First-principles data

At the rev-vdW-DF2 level, Cl4MgZn (I-4) shows a magnetization M of 0.00 μB/atom.
According to r2SCAN meta-GGA, scheelite-type LuVO4 (I41/a) has a theoretical density of 7.09 g cm⁻³, a formation energy with respect to competing phases of 21 meV per atom and a crystal binding energy relative to isolated atoms of 6.62 eV/atom. Measurements on LuVO4 (zircon type, I41/amd) find a density of 6.23 g/cm³.
According to r2SCAN meta-GGA, Ca2H6Os (Fm-3m) has a ΔEf of -0.71 eV/atom.
At the r2SCAN+rVV10, at 0 K, by one route level, PI3 (P63) shows a Ps of 52.4 μC/cm2.
According to GGA-PBE, Al3GeKZn (Cmcm) has a theoretical density of 3.00 g cm⁻³, a formation energy with respect to competing phases of 76 meV per atom, a crystal binding energy relative to isolated atoms of 2.70 eV/atom and an electronic DOS g(EF) of 0.26 per eV per atom.
According to r2SCAN meta-GGA, PdSn2 (Cmce) has a volume per atom of 21.8 A^3/atom. Experimentally, PdSn2 (I41/acd) has a volume of 21.37 Å³/atom (diffraction).
At the r2SCAN+rVV10 level, delafossite AgLuO2 (R-3m) shows a bulk modulus K of 127 GPa.
At the r2SCAN, from the Fermi surface level, Ti3Ni16Ru4P6 (Cm) shows an average unscreened plasma frequency of 1.06 eV.
At the r2SCAN meta-GGA level, AgBiO6Ti2 (Cm) shows a theoretical density of 7.02 g cm⁻³, a formation energy with respect to competing phases of 40 meV per atom and a crystal binding energy relative to isolated atoms of 5.48 eV/atom.
According to r2SCAN+rVV10 with independent particles and HSE06's gap, at long wavelengths, In2Sn17 (P1) has a static birefringence Δn (IPA) of 0.518 and an index of refraction n(λ → ∞) at the independent-particle level of 4.39.
According to Boltzmann equation in r2SCAN+rVV10, K2SnTe5 (I4/mcm) has a directionally averaged lattice thermal conductivity κL at 300 K from the r2SCAN phonon BTE of 0.76 W/(m K), a 300 K lattice thermal conductivity (LTC) in the lowest-κ direction from r2SCAN Boltzmann transport calculations of 0.56 W/(m K) and a κL,max/κL,min at 300 K (r2SCAN, BTE) of 2.08.
According to r2SCAN meta-GGA, LiPdPtZn (F-43m) has a ΔEf of -0.62 eV/atom.
According to r2SCAN meta-GGA, Ir4YYb (F-43m) has a magnetization M of 0.00 μB/atom.
At the r2SCAN meta-GGA level, F3RbSn (R3m) shows a volume per atom of 26.0 A^3/atom. In experiments on F3RbSn (P21/c), the volume is 20.64 Å³/atom (296 K, diffraction).
According to r2SCAN+rVV10, InNdS2 (Fd-3m) has a theoretical density of 4.95 g cm⁻³ and a formation energy with respect to competing phases of 152 meV per atom.
According to r2SCAN meta-GGA, IrKS2 (R-3m) (remark: without LO-TO splitting) has a highest phonon wavenumber at q = 0 (without LO–TO splitting) of 347 cm⁻¹.
According to r2SCAN, of the electrons alone, KNaPdTe2 (Cmc21) has a birefringence Δn of 1.237.
According to r2SCAN meta-GGA, B2Co2GdRh (Cmmm) has a formation energy with respect to competing phases of 31 meV per atom and an electronic DOS g(EF) of 0.29 per eV per atom.
At the r2SCAN+rVV10 level, Ba2SeCl2 (P-3m1) shows a min. optical phonon freq. of 65 cm⁻¹ and a highest phonon frequency of 208 cm⁻¹.
At the HSE06 hybrid DFT level, cubic perovskite AgF3Zn shows a volume per atom of 13.1 A^3/atom. Measurements on it find a volume of 11.77 Å³/atom (diffraction).
According to GGA-PBEsol, GeScSi (Cmcm) has a volume per atom of 17.1 A^3/atom.
According to r2SCAN meta-GGA, CdGe2O5 (P-1) has a magnetization M of 0.00 μB/atom.
According to r2SCAN meta-GGA, Cs2F6Zr (P-3m1) has a r2SCAN-calculated ε_inf of 2.25.
According to r2SCAN meta-GGA, Cl2HZr (Cmcm) has a photon-energy span of the optically clear window above the lowest-lying plasmon mode of 0.92 eV, a width of the energy window where the principal components of Re ε differ in sign of 1.92 eV, a CIE 1976 a,b chroma of 37, a CIE L* of 53, a redness (a*) of 20 and a colour coordinate b* of 30.